Benchmark for PrRuSi2 (P21/m)

Volume: calculated: r²SCAN 18.7 Å³/atom; GGA-PBE 18.87 Å³/atom; SevenNet-0 (machine-learned potential) 18.82 Å³/atom; GGA-PBEsol 17.85 Å³/atom | experiment: 18.32 Å³/atom (diffraction)